First-principles data

Calculations on perovskite LaRhO3 (temperature: 300) with r2SCAN yield a τ_4ph⁻¹/τ_tot⁻¹ for heat-carrying modes (r2SCAN-BTE, T = 300 K) of 7 % and a phonon mean free path at which the normalized cumulative κL reaches 0.5 (BTE with r2SCAN, T = 300 K) of 31.2 nm. With r²SCAN+rVV10, we obtain for monoclinic KTe3 in C2/m an E_form of -0.45 eV atom⁻¹. With r²SCAN, of the electrons alone, at long wavelengths, we obtain for rhombohedral LiTaN2 in R-3m a refractive index of 2.920 and a refractive index anisotropy (Δn) of 1.061. With r2SCAN, we obtain for orthorhombic Na2Zn2AsP in Pmmn a total magnetic moment per atom of 0.00 μB per atom. With optB86b-vdW, we obtain for monoclinic NbO2Cl in P21/m a crystallographic density Dx of 3.61 g/cm3 and an energy relative to competing phases of 17 meV/atom. Calculations on rhombohedral RbKO in R-3m with HSE06 yield a computed band gap of 2.96 eV. With r2SCAN, we obtain for tetragonal LaOCl in P4/nmm a volume of 19.6 Å^3/atom. As measured, it has a volume of 19.47 Å³/atom (293 K, diffraction). With r²SCAN, of the electrons alone, at long wavelengths, we obtain for Ti3O4F4 in Cmmm a refractive index of 2.114 and a refractive index anisotropy (Δn) of 0.681. With r2SCAN, we obtain for cubic LiAgIn2 in F-43m a crystallographic density Dx of 7.05 g/cm3, a cohesive energy of 2.46 eV atom⁻¹ and a Fermi-level density of states of 0.25 per eV per atom. Calculations on SrHgSn2O6 in Pmn21 with r2SCAN yield a shear modulus G of 76 GPa and a Young's modulus of 199 GPa. With r2SCAN, we obtain for tetragonal Rb2MgH2F2 in I4/mmm a maximum n⁷p²/(ρv) for Brillouin scattering of 50.2 10⁻⁹ m² s/kg, a pressure coefficient of the mean refractive index of 7.55 10⁻³ per GPa, a maximum stress-optic coefficient of 6.57 per TPa and a maximum acousto-optical figure of merit n⁶p²/(ρv³) for longitudinal sound waves of 2.41 10⁻¹⁵ s³/kg. With HSE06, we obtain for tetragonal Cu2ZrSI4 in I4/m a computed minimum direct energy gap of 1.81 eV.